monoclinic Mg8Hg8Cd16Se31S (Cm, monoclinic) by HSEsol → theoretical band gap 1.5 eV
In4Te3 (Pnnm) by G0W0 with spin-orbit coupling → theoretical band gap 0.6 eV; vs experiment: band gap 0.48 eV
La5Mo2O12 (C2) by r2SCAN+U → theoretical band gap 1.4 eV
monoclinic Zn16HfTi7O32 (C2, monoclinic) by r2SCANh → theoretical band gap 3.8 eV